Task: estimate the PBE result for cubic zirconium dioxide (remark: without LO-TO splitting).
Answer: top zone-centre optical mode 551 cm-1
When ZrO2 (monoclinic, P21/c) is measured, the highest zone-centre phonon is 757 cm⁻¹ (highest Raman-active mode, Raman spectroscopy).

Q: What does LDA give for an ultrathin sheet of rubidium iodide (remark: without LO-TO splitting)?
A: The top zone-centre optical mode is 97 cm-1.

Q: What does SevenNet-l3i5+D3(BJ) (machine-learned potential) give for La5ScO9 (R3) (remark: without LO-TO splitting)?
A: The top zone-centre optical mode is 592 cm-1.

Q: What does LDA give for w-BN (P63mc) (+2% uniaxial strain along [1-100], other dimensions held) (remark: without LO-TO splitting)?
A: The top zone-centre optical mode is 1120 cm-1.
In experiments on unstrained BN (hexagonal, AA' stacking, P63/mmc), the highest zone-centre phonon is 1366 cm⁻¹ (Raman spectroscopy).

Q: What does PBEsol give for MgSnN2 (P3m1) (remark: without LO-TO splitting)?
A: The top zone-centre optical mode is 658 cm-1.

Q: What does LDA give for TiSiC2 (P3m1) ((0001) biaxial strain, ε = -2%) (remark: without LO-TO splitting)?
A: The top zone-centre optical mode is 749 cm-1.

Task: estimate the LDA result for Rb2Na2PBr (P4mm) (remark: without LO-TO splitting).
Answer: top zone-centre optical mode 260 cm-1

Q: What does PW91 give for an ultrathin sheet of hafnium ditelluride (remark: without LO-TO splitting)?
A: The top zone-centre optical mode is 176 cm-1.

Task: estimate the PBEsol result for lithium hexafluoroplatinate(IV) (P42/mnm) (remark: without LO-TO splitting).
Answer: top zone-centre optical mode 626 cm-1

Task: estimate the PET-OMat-S (machine-learned potential) result for Sc2AlN3 (C2/m) (remark: without LO-TO splitting).
Answer: top zone-centre optical mode 706 cm-1

Q: What does PBE give for Co2RuSi (Fm-3m) (remark: without LO-TO splitting)?
A: The top zone-centre optical mode is 261 cm-1.

Q: What does PBEsol give for ordered Hg0.5Zn0.5S (P3m1) (remark: without LO-TO splitting)?
A: The top zone-centre optical mode is 331 cm-1.

Task: estimate the PBEsol result for an ultrathin sheet of CuSnO2 (+2.25% in-plane biaxial strain) (remark: without LO-TO splitting).
Answer: top zone-centre optical mode 505 cm-1

Task: estimate the PBEsol result for scandium mononitride (F-43m) (lattice fixed to that of GaN) (remark: without LO-TO splitting).
Answer: top zone-centre optical mode 694 cm-1
As measured, ScN (Fm-3m) has a highest zone-centre phonon of 340.7 cm⁻¹ (film, spectroscopic ellipsometry).

Q: What does PBE give for lithium indium oxide (Cmmm) (remark: doubtful; without LO-TO splitting)?
A: The top zone-centre optical mode is 543 cm-1.

Task: estimate the SevenNet-0 (machine-learned potential) result for AgGaSn2O6 (R3) (remark: without LO-TO splitting).
Answer: top zone-centre optical mode 632 cm-1

Q: What does PBE give for SiGe (P-6m2) (-0.8% uniaxial strain along [11-20]) (remark: without LO-TO splitting)?
A: The top zone-centre optical mode is 474 cm-1.
In experiments on Si0.5Ge0.5 (diamond-type random alloy, Fd-3m), the highest zone-centre phonon is 490 cm⁻¹ (film, 300 K, Raman scattering).

Q: What does CHGNet 0.3.0 (machine-learned potential) give for Pb3Ti3WO12 (R3) (remark: without LO-TO splitting)?
A: The top zone-centre optical mode is 788 cm-1.

Task: estimate the PBEsol result for ordered Zr0.5Ti0.5O2 (Cmmm) (remark: without LO-TO splitting).
Answer: top zone-centre optical mode 784 cm-1
When Zr0.5Ti0.5O2 (alloy, Pbcn) is measured, the highest zone-centre phonon is 799 cm⁻¹ (Raman spectroscopy).

Task: estimate the PBE result for wurtzite ZnO (P63mc) (remark: without LO-TO splitting).
Answer: top zone-centre optical mode 511 cm-1
Experiment gives it a highest zone-centre phonon of 551.7 cm⁻¹ (single crystal, 10 K, inelastic neutron scattering).

Task: estimate the optB88-vdW result for platinum(IV) sulfide (P-3m1) (+1% axial strain in the [1-100] direction) (remark: without LO-TO splitting).
Answer: top zone-centre optical mode 336 cm-1
Experiment gives PtS2 (P-3m1) a highest zone-centre phonon of 343 cm⁻¹ (film, Raman).

Task: estimate the SevenNet-0 (machine-learned potential) result for Ga3PSb2 (I-4m2) (lattice fixed to that of In3PSb2) (remark: without LO-TO splitting).
Answer: top zone-centre optical mode 227 cm-1

Task: estimate the r2SCAN result for rock-salt HfC (Fm-3m) (-3% uniaxial strain along [001]) (remark: without LO-TO splitting).
Answer: top zone-centre optical mode 516 cm-1

Q: What does MACE-MPA-0 (machine-learned potential) give for NaFeNb2O6 (P4/mmm) (remark: without LO-TO splitting)?
A: The top zone-centre optical mode is 667 cm-1.